Sr2AgSb (Fm-3m) by HSE06 => calculated least direct gap 0.39 eV
VO(OH) (R3m), (01-15) surface by r2SCAN+rVV10 (remark: may be polar) => surface energy 1.16 J/m2
Ca4Tm2Pb2CO (P4/mmm) by revTPSS => formation energy -1.08 eV/atom
Mg4CuAg3Sb4 (I-4c2) by r2SCAN => magnetic moment 0.00 μB/atom
InAsF6 (R-3) by HSE06 => calculated least direct gap 4.69 eV, calculated band gap with spin-orbit coupling 4.50 eV
SnTaTe2 (P-6m2) by r2SCAN+rVV10 => bulk modulus 54 GPa
Sr2IrO4 (P-62m) by HSE06 => calculated band gap 1.59 eV [measured: Sr2IrO4 (K2NiF4-type layered perovskite, I41/acd): band gap 0.41 eV (single crystal, 10 K, reflectance spectroscopy with Kramers-Kronig analysis)]
LiBO2 (I-42d) by r2SCAN => density 2.90 g/cm³, energy above competing phases -25 meV/atom, cohesive energy 5.92 eV/atom [measured: LiBO2 (phase not stated): density 2.18 g/cm³ (298 K, monoclinic)]